First-principles data

Task: estimate the MACE-MPA-0 (machine-learned potential) result for Ag2PbGeSe4 (space group I-4, tetragonal) (-1% axial strain in the [110] direction).
Answer: strain energy Es 0.163 meV atom⁻¹ and uniaxial stress (+ tensile, − compressive) -0.179 GPa

Q: What does MACE-MPA-0 (machine-learned potential) give for FeGa4 (space group Im-3m, cubic)?
A: The bulk modulus B is 92 GPa.

Q: What does PBE0@PBE give for HfGeSi2O8 (space group Pm, monoclinic)?
A: The computed minimum direct band gap is 4.595 eV.

Q: What does WC give for L11 NiCu (space group R-3m)?
A: The Fermi-surface average of vF is 3.523 10⁵ m/s and the maximum atom-resolved spin moment is 0.000 μB.

Q: What does MS2 give for NiAs-type molybdenum mononitride?
A: The DOS near EF (about ±0.2 eV) is 0.452 states/eV per atom and the Fermi-surface average of vF is 7.161 10⁵ m/s.

Task: estimate the PBE+D3(BJ) result for TaW2ReSe8 (space group Pmm2, orthorhombic) (-1.6% axial strain in the [001] direction).
Answer: longest Se–neighbour distance in the first coordination sphere 2.567 Å and strain averaged over the two transverse directions 0.265 %

Task: estimate the hybrid DFT (HSE06) result for Cd4SSe2Te (space group Pm, monoclinic) (under biaxial strain of +2.25% in the (010) plane).
Answer: computed minimum direct band gap 1.128 eV

Task: estimate the DFT (PBEsol) result for TiVO4 (space group P-42_1m, tetragonal) (+3% axial strain in the [110] direction).
Answer: magnetic moment per atom 0.2 μ_B/atom

Q: What does DFT (PBEsol) give for AuCoSn2 (space group Imm2, orthorhombic) (remark: doubtful: it includes the strain energy of another functional's geometry)?
A: The ΔEf is -0.1 eV atom⁻¹.

Q: What does DFT (LDA) give for GeSSe (space group P3m1, trigonal)?
A: The G_Hill is 20.06 GPa, the Young's modulus (Voigt–Reuss–Hill average) is 52.37 GPa, the C11 is 127.5 GPa, the C12 is 66.24 GPa, the C13 is 21.58 GPa and the C33 is 35.27 GPa.

Q: What does revPBE give for a sheet of Hf3TaS3Se5 (+0.5% biaxial strain in its plane)?
A: The work function is 4.9 eV.

Task: estimate the DFT (PBEsol) result for MnFePt6 (space group P4/mmm, tetragonal) (under biaxial strain of +1.6% in the (100) plane).
Answer: volume 15 Å^3/atom

Q: What does DFT (PBEsol) give for a sheet of Ge3S4Se2 (on the lattice of Sn3S4Se2)?
A: The ⟨dNN⟩ is 2.501 Å, the out-of-plane distance between the outermost atoms is 2.786 Å and the ⟨d⟩ from the Ge site to its 6 NNs is 2.531 Å.

Task: estimate the PET-OMat-S+D3(BJ) (machine-learned potential) result for wurtzite aluminium arsenide (space group P6_3mc, hexagonal).
Answer: volume 23 Å^3/atom
Experimentally, AlAs (F-43m) has a volume of 22.67 Å³/atom (diffraction).

Q: What does MACE-MPA-0 (machine-learned potential) give for InNaO (space group P4/mmm)?
A: The volume is 17 Å^3/atom.

Q: What does LAK give for ScIn3O6 (space group Cm, monoclinic) (remark: doubtful: it includes the strain energy of another functional's geometry)?
A: The ΔEf is -2.4 eV atom⁻¹.